HSE run on rhombohedral Cu₃ScS₃ [R3̄] finished: theoretical band gap Eg = 1.94 eV [observed: Cu3ScS3 (trigonal, P-3): band gap 1.86 eV (thermal gap from conductivity)]
DD-RSH-CAM with spin-orbit coupling run on ZnGeAsP [I212121] finished: theoretical band gap Eg = 1.65 eV
r²SCAN run on triclinic Na₂BaGe₄ [P1] finished: theoretical band gap Eg = 0.91 eV
HSE run on AgAu2I3 [Cmc21] finished: theoretical band gap Eg = 2.03 eV
an optimally tuned hybrid with spin-orbit coupling run on Rb2LiAlF6 [Fm-3m] finished: theoretical band gap Eg = 13.49 eV
r²SCAN0 run on RaF2 [Fm-3m] finished: theoretical band gap Eg = 9.03 eV
HSE run on tetragonal LuAgSe₂ [I4₁md] finished: theoretical band gap Eg = 1.44 eV
r²SCAN run on orthorhombic ThFeP₂ [Cccm] finished: theoretical band gap Eg = 0.00 eV
r²SCAN+rVV10 run on Na2SrSnTe4 [I-42m] finished: theoretical band gap Eg = 1.22 eV
r²SCAN+D4 run on monoclinic mercury diiodide [C2/m] finished: theoretical band gap Eg = 1.99 eV [observed: HgI2 (P42/nmc): band gap 2.13 eV]
DD-r²SCANH with spin-orbit coupling run on cubic CsTlPdF₆ [F4̄3m] finished: theoretical band gap Eg = 5.47 eV
HSE run on tetragonal BaMgZnSb₂ [I4̄m2] finished: theoretical band gap Eg = 0.51 eV
r²SCAN run on orthorhombic YAuBi [Pnma] finished: theoretical band gap Eg = 0.00 eV
r²SCAN+rVV10 run on PdI3Cl [Cc] finished: theoretical band gap Eg = 0.19 eV
r²SCAN run on tetragonal Tl₂CdI₂Cl₂ [I4/mmm] finished: theoretical band gap Eg = 2.51 eV
r²SCAN+rVV10 run on Cu3O2(ClO4)2 [R-3m] finished: theoretical band gap Eg = 0.81 eV
r²SCANh run on orthorhombic Li₃AlGeO₅ [Pna2₁] finished: theoretical band gap Eg = 5.88 eV
GGA-PBE run on hexagonal Li₅ON [P6₃/mmc] finished: theoretical band gap Eg = 2.37 eV
r²SCAN run on monoclinic RuVO₄ [Cm] finished: theoretical band gap Eg = 0.00 eV
r²SCAN run on ScMn2Co3 [R-3m] finished: theoretical band gap Eg = 0.00 eV
HSE run on monoclinic Ba₂SiTe₄ [P2₁/m] finished: theoretical band gap Eg = 1.09 eV
HSE run on CsIrO4 [I41/amd] finished: theoretical band gap Eg = 1.74 eV
HSEsol run on hexagonal NaBeP [P6̄m2] finished: theoretical band gap Eg = 1.22 eV
r²SCAN run on orthorhombic ScB₃C [Cmmm] finished: theoretical band gap Eg = 0.00 eV
r²SCAN run on orthorhombic europous sulfate [Cmcm] finished: theoretical band gap Eg = 1.34 eV
HSEsol run on orthorhombic LuCuMgS₃ [Cmcm] finished: theoretical band gap Eg = 2.16 eV
r²SCAN run on cubic Li₂AgIn [F4̄3m] finished: theoretical band gap Eg = 0.00 eV
r²SCAN run on tetragonal Y₂Rh [I4/mcm] finished: theoretical band gap Eg = 0.00 eV
HSE run on monoclinic LaAg₂BiTe₄ [P2/m] finished: theoretical band gap Eg = 0.38 eV
HSE run on rhombohedral SrZrN₂ [R3̄m] finished: theoretical band gap Eg = 1.16 eV
r²SCAN0 run on monoclinic yttrium polyphosphate [Cc] finished: theoretical band gap Eg = 8.84 eV
r²SCAN run on In17Mo4S32 [Cmm2] finished: theoretical band gap Eg = 0.37 eV